Computed values

Crystal & Symmetry & Method & Mean atomic volume [Å³ per atom] & expt. \\
\hline
NbTa$_{15}$Sr$_8$O$_{48}$ & #1 & r²SCANh & 13.1 & - \\
La$_2$OSe$_2$ & #14 & DFT (r2SCAN) & 24.8 & - \\
WMo2NiB3 & Cmcm & DFT (r2SCAN) & 10.2 & - \\
ZnDyAsO & #129 & DFT (r2SCAN) & 17.1 & - \\
AlV$_4$C$_3$ MAX phase & - & OFR2 & 10.3 & - \\
GdAsTe & #62 & r²SCAN+rVV10 & 25.6 & volume 25.32 Å³/atom (153 K, diffraction) \\
AlCuSc & #74 & DFT (r2SCAN) & 16.2 & - \\
Pb$_2$Zn$_2$SbP$_3$ & #5 & r²SCAN+rVV10 & 25.6 & - \\